First-principles data

Compound	Space group	System	Theory	Remark	Result	expt.
Ge2SiC	P3m1	(11-20)-oriented surface, film thickness 5.3 Å	LDA	-	DOS within ~0.2 eV of E_F 0.651 states/eV per atom	-
VTa2C3	-	(001) thin film, approximately 14 Å thick, {110} in cubic notation, with niobium replacing the outermost tantalum	optB88-vdW	-	DOS within ~0.2 eV of E_F 0.595 states/eV per atom	-
MnCaSi	P4/nmm	(100)-oriented surface, film thickness 7.8 Å	LDA	-	DOS within ~0.2 eV of E_F 0.803 states/eV per atom; spin polarization around the Fermi energy -3.95 %; maximum site-projected spin moment 2.304 μ_B	-
MoW2	-	(001) thin film, ≈14 Å thick, W → Ru substitution at the outermost W sites	r²SCAN	-	DOS within ~0.2 eV of E_F 0.671 states/eV per atom	-
indium metal	-	(001) thin film, ≈12 Å thick, In → Ag substitution at the outermost In sites	GGA-PBE	doubtful	DOS within ~0.2 eV of E_F 0.315 states/eV per atom	-
1T-titanium(IV) selenide	-	2D sheet, 3 layers thick	PBE+D3(BJ)	-	DOS within ~0.2 eV of E_F 0.292 states/eV per atom	-
ThCr2Si2-type LaCo2P2	I4/mmm	-	GGA-PBE	-	DOS within ~0.2 eV of E_F 0.708 states/eV per atom; spin polarization around the Fermi energy 37.77 %; maximum site-projected spin moment 0.408 μ_B	ordered moment 0.44 μB (for Co, by neutron diffraction, on a polycrystal)
CuCdGe	Ima2	-	GGA-PBE	-	DOS within ~0.2 eV of E_F 0.318 states/eV per atom	-
ZrNbS2Te2	P2/m	-	optB88-vdW	-	DOS within ~0.2 eV of E_F 0.571 states/eV per atom	-
ordered Sn0.25Si0.25Ge0.5	R3m	-	GGA-PBE	doubtful	DOS within ~0.2 eV of E_F 0.054 states/eV per atom	-
VHf2CN2	Imm2	(010)-oriented surface, film thickness 4.4 Å	r2SCAN+rVV10	not the ground state; doubtful	DOS within ~0.2 eV of E_F 0.578 states/eV per atom	-
rutile MoO2	P42/mnm	(001) surface, 6.7 Å film	WC	-	DOS within ~0.2 eV of E_F 0.238 states/eV per atom	-
ordered W0.5Mo0.5	Cmmm	(100)-oriented surface, film thickness 11.1 Å	GGA-PBEsol	-	DOS within ~0.2 eV of E_F 0.898 states/eV per atom	-
β-iron monoboride	Pnma	(001)-oriented surface, film thickness 7.9 Å	GGA-PBE	-	DOS within ~0.2 eV of E_F 0.595 states/eV per atom; spin polarization around the Fermi energy -31.38 %; maximum site-projected spin moment 2.221 μ_B	-
Sn2CuCo	P-3m1	-	LDA	-	DOS within ~0.2 eV of E_F 0.644 states/eV per atom; mean Fermi speed 5.309 10⁵ m/s	-
ZrTiSi2	Pmn21	(100) surface, 5.6 Å film	r²SCAN	-	DOS within ~0.2 eV of E_F 0.460 states/eV per atom	-